Bi2NbTe3 (bismuth niobium telluride) in #164, constrained to the Bi2SbTe3 lattice by rev-vdW-DF2 (remark: doubtful) → density of states within about 0.2 eV of the Fermi energy 1.658 states/eV per atom
ScIn3C3 in P-6m2 by GGA-PBEsol → density of states within about 0.2 eV of the Fermi energy 0.652 states/eV per atom
intermetallic CoNi2Cu3Sn2 in #6, uniaxial strain ∥ [100]: -1.5% by PW91 → density of states within about 0.2 eV of the Fermi energy 0.600 states/eV per atom
HfMoSeTe3 in P3m1, +2% biaxial strain in the (0001) plane, other dimensions held by r2SCAN+rVV10 → density of states within about 0.2 eV of the Fermi energy 0.184 states/eV per atom
intermetallic MnPtNi2 in #47 by WC → density of states within about 0.2 eV of the Fermi energy 1.318 states/eV per atom, mean magnitude of the group velocity on the Fermi surface 2.213 10⁵ m/s, spin polarization near the Fermi level -8.36 %, maximum spin magnetic moment on a single atom 3.408 Bohr magnetons
ZrTaN2 (zirconium tantalum nitride) in #187 by GGA-PBEsol → density of states within about 0.2 eV of the Fermi energy 0.352 states/eV per atom, mean magnitude of the group velocity on the Fermi surface 4.631 10⁵ m/s
TaNbCN in P-6m2, +2% biaxial strain in the (0001) plane, other dimensions held by GGA-PBEsol → density of states within about 0.2 eV of the Fermi energy 0.520 states/eV per atom, elastic strain energy 19.56 meV per atom, average in-plane normal stress (+ tensile, − compressive) 14.15 GPa
L12 NiAu3 in Pm-3m by GGA-PBEsol (remark: doubtful) → density of states within about 0.2 eV of the Fermi energy 0.581 states/eV per atom
SbFeNi2O6 in #146 by GGA-PBE (remark: doubtful) → density of states within about 0.2 eV of the Fermi energy 0.346 states/eV per atom
CdCrSe2 (cadmium chromium selenide) in #160, uniaxial strain ∥ [11-20]: +1% by GGA-PBEsol → density of states within about 0.2 eV of the Fermi energy 0.533 states/eV per atom, mean magnitude of the group velocity on the Fermi surface 2.944 10⁵ m/s, spin polarization near the Fermi level 100 %, maximum spin magnetic moment on a single atom 3.581 Bohr magnetons, elastic strain energy 0.217 meV per atom, axial stress under uniaxial loading (tensile positive) 0.264 GPa
Cr2PtSe2Te4 in P3m1 by r²SCAN → density of states within about 0.2 eV of the Fermi energy 0.365 states/eV per atom, spin polarization near the Fermi level 26.23 %, maximum spin magnetic moment on a single atom 3.148 Bohr magnetons
Pt2Al3 in P-3m1 by optB86b-vdW → density of states within about 0.2 eV of the Fermi energy 0.175 states/eV per atom
intermetallic LiZrNbAg in #25, (100) biaxial strain, ε = -1% by GGA-PBE → density of states within about 0.2 eV of the Fermi energy 0.933 states/eV per atom, average in-plane normal stress (+ tensile, − compressive) -1.522 GPa
NiCoSi2 (nickel cobalt silicide) in #123 by GGA-PBEsol → density of states within about 0.2 eV of the Fermi energy 0.570 states/eV per atom, mean magnitude of the group velocity on the Fermi surface 4.040 10⁵ m/s
NaBiRu2O6 (sodium bismuth ruthenium oxide) in #146 by RPBE → density of states within about 0.2 eV of the Fermi energy 0.427 states/eV per atom, spin polarization near the Fermi level -51.77 %, maximum spin magnetic moment on a single atom 1.079 Bohr magnetons
BaMn2Sb2 (barium manganese antimonide) in #139 by WC (remark: not the ground state) → density of states within about 0.2 eV of the Fermi energy 0.885 states/eV per atom, spin polarization near the Fermi level -39.06 %, maximum spin magnetic moment on a single atom 3.276 Bohr magnetons; vs lab value: ordered moment = 3.83 μB (tetragonal ThCr2Si2-type, single crystal, for Mn, 6 K, single-crystal neutron diffraction)